Calculated properties

PBEsol run on MnVO2S2 (Pm), at 4 GPa finished: atomic volume = 12.2 Å3/atom
PBE run on RhZr (Pm-3m) finished: atomic volume = 17.9 Å3/atom; vs experiment: volume = 17.89 Å³/atom (diffraction)